Calculated properties

| compound | space group | system | expt. | theory | remark | result |
|---|---|---|---|---|---|---|
| PuSe | Pm$\bar{3}$m, No. 221 | - | PuSe (Fm-3m): volume 24.05 Å³/atom (diffraction) | LDA | - | average volume per atom 20.7 A^3/atom |
| Al$_{5}$Ni$_{2}$Co$_{2}$Rh | P4/mmm, No. 123 | - | - | PBEsol | - | average volume per atom 11.8 A^3/atom |
| rocksalt InAs | - | cell parameters taken from InP | unstrained InAs (F-43m): Poisson's ratio 0.3, longitudinal speed of sound 4.35 km/s, transverse speed of sound 2.35 km/s; unstrained InAs (sphalerite, F-43m): Debye temperature 249 K | r2SCAN | - | elastic stiffness constant C$_{44}$ 24.66 GPa; Poisson's ratio (Hill) 0.335; polycrystalline longitudinal elastic wave velocity v$_{l}$ 4.747 km s⁻¹; shear sound speed (polycrystalline) 2.363 km s⁻¹; θ$_{D}$^el 287.2 K |
| MgLi$_{2}$Br$_{4}$ | Cmmm, No. 65 | uniaxial ε_[010] = +1.6%, ε$_{⊥}$ = 0 | - | AM05 | - | calculated minimum direct band gap 4.594 eV |
| ordered ZnSn$_{0.5}$Si$_{0.5}$As$_{2}$ | Ama2, No. 40 | - | - | r2SCAN | - | ΔE$_{f}$ -0.21 eV atom⁻¹ |
| CaPtGa6 | P4/mmm | - | - | r2SCAN | - | average volume per atom 18.8 A^3/atom |
| ZnCdMgSe$_{2}$S | P1, No. 1 | P1-ordered, unlike-pair fraction 50% | - | SevenNet-l3i5 (machine-learned potential) | - | average volume per atom 25.5 A^3/atom |
| BaFCl | P4/nmm | - | - | PBE0 | - | calculated energy band gap 7.55 eV |
| AlCoNbLi | F$\bar{4}$3m, No. 216 | uniaxial ε_[110] = -2.4%, ε$_{⊥}$ = 0 | - | HSE06 | - | mean NN distance 2.503 Å; minimum first-shell coordination distance d$_{min}$ of Co 2.500 Å; d$_{max}$ from Co to its first coordination shell 2.552 Å |
| K2GeClBr5 | I4mm | - | - | HSE06 | - | ρ 3.420 g/cm^3; mean NN distance 2.703 Å; unit cell dimension a 7.427 Å; lattice parameter c 10.31 Å; mean distance d$_{avg}$ of the 12 nearest atoms from the K site 3.695 Å |
| HfTa6P4 | P-6m2 | - | - | HSE06 | - | calculated energy band gap 0.00 eV |
| In4Ga3AlAs8 | P-4m2 | -1.5% uniaxial strain along [110] | - | HSE06 | - | unit cell dimension a 4.137 Å; lattice parameter c 23.76 Å; ρ 5.288 g/cm^3; mean NN distance 2.514 Å; minimum first-shell coordination distance d$_{min}$ of In 2.615 Å; d$_{max}$ from In to its first coordination shell 2.617 Å |
| CaBa$_{2}$Se$_{2}$F$_{2}$ | P$\bar{4}$m2, No. 115 | - | - | r2SCAN | - | ΔE$_{f}$ -3.06 eV atom⁻¹ |
| HfPdSi | Pnma | +3% biaxial strain in the (001) plane | - | r2SCAN | - | calculated energy band gap 0.00 eV |
| C$_{4}$H$_{4}$GaI$_{3}$N$_{2}$ | P$\bar{1}$, No. 2 | (001) in-plane biaxial strain of -1.6% | - | HSE06+D3(BJ) | doubtful: the result may have an error that comes from the set-up or the analysis | conduction-band effective mass 5.50 m₀ |
| Cs2USe4 | I4/mmm | - | - | r2SCAN | - | conduction-band effective mass 0.74 m₀ |
| AgCo$_{2}$Hf$_{2}$ | P4/mbm, No. 127 | - | - | HSE06 | - | near-Fermi-level density of states (DOS, window half-width ≈ 0.2 eV) 0.504 states/eV per atom |
| cinnabar-type HgSe | P3$_{2}$21, No. 154 | shear strain of +1.2% between the [11$\bar{2}$0] and [1$\bar{1}$00] directions | unstrained HgSe (F-43m): refractive index 3.46 (at 589 nm) | rev-vdW-DF2 | - | absorption edge at α = 10 μm⁻¹ 1.745 eV; spectral reflectance at 589 nm 49.10 %; n at 589 nm 4.894; 589 nm extinction coefficient 1.929; n at 193 nm 1.189; 193 nm extinction coefficient 1.520 |
| fcc Al | - | - | - | LDA | - | near-Fermi-level density of states (DOS, window half-width ≈ 0.2 eV) 0.370 states/eV per atom; average Fermi velocity 15.13 10⁵ m/s |
| Sc$_{4}$BSb$_{2}$ | I4/mmm, No. 139 | (100) in-plane biaxial strain of -3% | - | HSE06 | - | near-Fermi-level density of states (DOS, window half-width ≈ 0.2 eV) 0.484 states/eV per atom |
| Nb$_{2}$SnCaO$_{8}$ | I$\bar{4}$m2, No. 119 | - | - | HSE06 | - | spectral reflectance at 589 nm 11.03 %; n at 589 nm 1.995; 589 nm extinction coefficient 0.000; n at 193 nm 2.525; 193 nm extinction coefficient 0.381 |
| CrAu5 | Cmmm | -1.2% uniaxial strain along [010] | - | PBEsol | - | near-Fermi-level density of states (DOS, window half-width ≈ 0.2 eV) 0.433 states/eV per atom; spin polarization near E$_{F}$ 4.38 %; largest on-site spin moment 3.367 μ_B; strain energy per atom 0.316 meV per atom; uniaxial stress (tension positive) -0.562 GPa |
| Al$_{4}$AuNi | P3m1, No. 156 | - | - | MS-B86bl | - | ΔE$_{f}$ -0.25 eV atom⁻¹ |
| ordered Sc$_{0.2}$Al$_{0.8}$N | Immm, No. 71 | (001) in-plane biaxial strain of -2.4% | Sc0.2Al0.8N (wurtzite, P63mc): refractive index 2.124 (film, at 1550 nm, in the basal plane, prism coupling) | HSE06 | - | spectral reflectance at 589 nm 15.94 %; n at 589 nm 2.329; 589 nm extinction coefficient 0.000; n at 193 nm 2.740; 193 nm extinction coefficient 0.594 |
| B$_{5}$P$_{2}$NSb$_{2}$ | R3m, No. 160 | - | - | r2SCAN | - | calculated energy band gap 0.00 eV |
| Zr$_{3}$MgN | Pm$\bar{3}$m, No. 221 | - | - | PBEsol | without LO-TO splitting | highest optical phonon frequency at Γ 543 cm⁻¹ |
| ordered Ti$_{0.25}$Zr$_{0.75}$SSe | P3m1, No. 156 | - | - | HSE06+D3(BJ) | - | ΔE$_{f}$ -1.44 eV atom⁻¹ |
| CrCs$_{4}$S$_{4}$ | I$\bar{4}$2m, No. 121 | - | - | MACE-MPA-0+D3(BJ) (machine-learned potential) | - | bulk modulus B 16 GPa |
| β-HgS | F-43m | - | - | PBEsol | - | relative energy vs. the R3m polymorph -2.74 meV per atom |
| NiYSb | F$\bar{4}$3m, No. 216 | - | volume 20.96 Å³/atom (diffraction) | r2SCAN | - | average volume per atom 21.2 A^3/atom |
| ScBiO4 | Cmmm | +0.5% biaxial strain in the (010) plane | - | r2SCAN | - | absorption edge at α = 10 μm⁻¹ 2.498 eV; spectral reflectance at 589 nm 19.04 %; n at 589 nm 2.499; 589 nm extinction coefficient 0.320; n at 193 nm 2.465; 193 nm extinction coefficient 1.503 |
| W2FePt9 | P4/mmm | - | - | PBEsol+SOC | - | net spin moment 0.24 Bohr magnetons per atom |